Calculated properties

1. LiTiHf2O6 (I4/m): SevenNet-0 (machine-learned potential) atomic volume 10.5 A^3/atom
2. Fe5Hg (Cmmm): DFT-PBEsol atomic volume 12.6 A^3/atom
3. CH7Ga3O (P-1), (010) biaxial strain, ε = -1.2%: rVV10 atomic volume 14.4 A^3/atom
4. TiMoSnS6 (R3): BEEF-vdW atomic volume 23.2 A^3/atom
5. Sn2PtSe6 (C2/m): r2SCAN+rVV10 atomic volume 24.8 A^3/atom
6. Ni2PdCu6Sn3 (Imm2), at a pressure of 20 GPa: DFT-r2SCAN atomic volume 12.5 A^3/atom
7. Ca3STe2 (P-3m1): DFT-PBEsol atomic volume 28.0 A^3/atom
8. Pb2Mg2SeTe3 (P-4m2): DFT-HSE06 atomic volume 37.7 A^3/atom
9. FeZn3O4 (Amm2), parallel spin alignment: DFT (LDA) atomic volume 11.3 A^3/atom
10. Pt5Al6 (Immm): PET-OMat-S (machine-learned potential) atomic volume 15.4 A^3/atom
11. Hf3TaAl2C2 (P3m1): DFT-r2SCAN atomic volume 15.8 A^3/atom
12. GaAl5As4Sb2 (P3m1): DFT-HSE06 atomic volume 24.9 A^3/atom
13. Pb4Zn4S7Se (P3m1): r2SCAN+rVV10 atomic volume 26.1 A^3/atom
14. Co4CuAl5 (P4/mmm): DFT-r2SCAN atomic volume 11.6 A^3/atom
15. MoPt4Ni4 (I4/mmm): EAM (force field) atomic volume 13.0 A^3/atom
16. MnFePdNi (Pmmm), at a pressure of 3 GPa: DFT-PBEsol atomic volume 12.0 A^3/atom
17. InAl11O17 (P6_3/mmc), (10-10) biaxial strain, ε = +1%: DFT-r2SCAN atomic volume 10.8 A^3/atom
18. Sr2CuO3 (distrontium cuprate) (Immm), (100) biaxial strain, ε = +1.5%: DFT-PBEsol atomic volume 14.6 A^3/atom [measured: unstrained Sr2CuO3 (Immm): volume 14.54 Å³/atom (diffraction)]
19. HfTiPt10 (C2/m): DFT-r2SCAN atomic volume 15.5 A^3/atom
20. Ca5MgTe5S (Cm), -1.5% biaxial strain in the (100) plane: DFT-PBEsol atomic volume 28.4 A^3/atom
21. Ba2ScSe4 (I4/mmm): SevenNet-l3i5 (machine-learned potential) atomic volume 31.9 A^3/atom
22. CePtPO (P4/nmm), at a pressure of 4 GPa: DFT-r2SCAN atomic volume 15.8 A^3/atom
23. TiPt3Al5 (Imm2): DFT-r2SCAN atomic volume 17.4 A^3/atom
24. CrGeF4 (C2/c): PET-OMat-S (machine-learned potential) (remark: not the ground state) atomic volume 14.6 A^3/atom
25. Au4Ag2Bi3 (C2/m): PET-OMAD-S (machine-learned potential) atomic volume 21.4 A^3/atom
26. hexagonal niobium diboride: LAK atomic volume 9.5 A^3/atom
27. AgInBi (R3m): DFT-PBEsol atomic volume 24.3 A^3/atom
28. N (nitrogen) (Immm): HSE06+D3 (remark: doubtful: two programs disagree under rev-vdW-DF2) atomic volume 21.3 A^3/atom
29. In5SbS9 (P31m): DFT (LDA) atomic volume 22.0 A^3/atom
30. C5H5Cl3Ti (P2_1/m), at a pressure of 1.5 GPa: r2SCAN+D3(BJ)+SOC atomic volume 12.7 A^3/atom [measured: C5H5Cl3Ti (P21/m) at ambient pressure: volume 14.71 Å³/atom (296 K, diffraction)]
31. Mg4SSe3 (Amm2), (001) biaxial strain, ε = +2.4%: PET-OMAD-S (machine-learned potential) atomic volume 25.4 A^3/atom
32. Mg2Ge5ZnO8 (P4mm), at a pressure of 1.5 GPa: r2SCAN+rVV10 atomic volume 13.1 A^3/atom